Computed values

Task: estimate the RPBE result for SrPd2As2 [I4/mmm].
Answer: volume 21.1 Å³/atom

Q: What does rev-vdW-DF2 give for Pd2Si (dipalladium silicide) [No. 194] (pressurized to 16 GPa)?
A: The volume is 13.3 Å³/atom.
As measured, Pd2Si (P-62m) at ambient pressure has a volume of 13.94 Å³/atom (diffraction).

Task: estimate the DFT (PBEsol) result for Cu2P2Se7 [C2/m].
Answer: volume 22.8 Å³/atom

Task: estimate the DFT (LDA) result for Ba2TaIrO6 [P4/mmm].
Answer: volume 13.0 Å³/atom